Simulation summary

GeO2 (I-4m2), +2% biaxial strain parallel to (100) by PET-MAD-S 1.6 (machine-learned potential) -> volume 17 Å³/atom; vs experiment: unstrained GeO2 (P42/mnm): volume = 9.22 Å³/atom (diffraction)
AgMn3F7 (Imma) by PBE+U -> volume 14 Å³/atom
SnGeSe2 (Pmn21), -0.8% biaxial strain parallel to (010) by rev-vdW-DF2 -> volume 25 Å³/atom
hexagonal close-packed Zn by PBE+D3(BJ) -> volume 14 Å³/atom; vs experiment: volume = 15.21 Å³/atom (diffraction)
Hg2Zn2Se2TeS (P3m1) by PBEsol -> volume 26 Å³/atom
WMo (Cmmm), -1% biaxial strain parallel to (010) by r2SCAN -> volume 16 Å³/atom
Ti2Nb3C2N3 (Amm2) by PBE -> volume 11 Å³/atom
Fe3Co2Ni7 (Pmmm), -2% biaxial strain parallel to (001) by PBE -> volume 11 Å³/atom